r²SCAN + SOC gives CrO3 (chromium trioxide) in C2/c, #15 an Eg (r2SCAN+SOC) of 2.57 eV. Measurements on CrO3 (Ama2) find an optical gap of 2.0 eV.
r²SCAN + SOC gives ordered Rb1.5K0.5CeSe3 in C2/m, #12 an Eg (r2SCAN+SOC) of 0.68 eV.
r²SCAN + SOC gives K3AlSe3 in P21/c an Eg (r2SCAN+SOC) of 3.14 eV.
r²SCAN + SOC gives C18H12Cl2N2O in P-1 an Eg (r2SCAN+SOC) of 2.42 eV.
r²SCAN + SOC predicts that olivine-type sodium lutetium germanate has an Eg (r2SCAN+SOC) of 4.13 eV.
r²SCAN + SOC predicts that TlCaBiO4 in Imma has an Eg (r2SCAN+SOC) of 1.39 eV.
r²SCAN + SOC predicts that ZnTl3Li3Br8 in R-3m, #166 has an Eg (r2SCAN+SOC) of 2.07 eV.
r²SCAN + SOC gives ZrP2O7 (zirconium pyrophosphate) in Pnnm, #58 an Eg (r2SCAN+SOC) of 4.90 eV.
r²SCAN + SOC predicts that LiCdBO3 (lithium cadmium borate) in P-1, #2 has an Eg (r2SCAN+SOC) of 3.10 eV.
r²SCAN + SOC predicts that HgAg2Li2F6 in C2/m, #12 has an Eg (r2SCAN+SOC) of 1.10 eV.
r²SCAN + SOC predicts that ordered Ba2Sr0.75Ca0.25WO6 in P-1, #2 has an Eg (r2SCAN+SOC) of 3.34 eV.
r²SCAN + SOC gives IrP2 (iridium diphosphide) in P21/c, #14 an Eg (r2SCAN+SOC) of 0.73 eV. When it is measured, the optical gap is 1.0 eV (arsenopyrite, powder, 295 K, approximate, diffuse reflectance).
r²SCAN + SOC predicts that K7O2IBr2 in I4/mmm, #139 has an Eg (r2SCAN+SOC) of 1.41 eV.
r²SCAN + SOC predicts that Sn2BaO3 in C2/m, #12 has an Eg (r2SCAN+SOC) of 0.40 eV.
r²SCAN + SOC predicts that CaCd2P2 in P-3m1 has an Eg (r2SCAN+SOC) of 1.32 eV. Experimentally, it has a band gap of 1.58 eV (powder, photoluminescence).
r²SCAN + SOC predicts that Mg3SrGeN4 in I41/a, #88 has an Eg (r2SCAN+SOC) of 2.79 eV.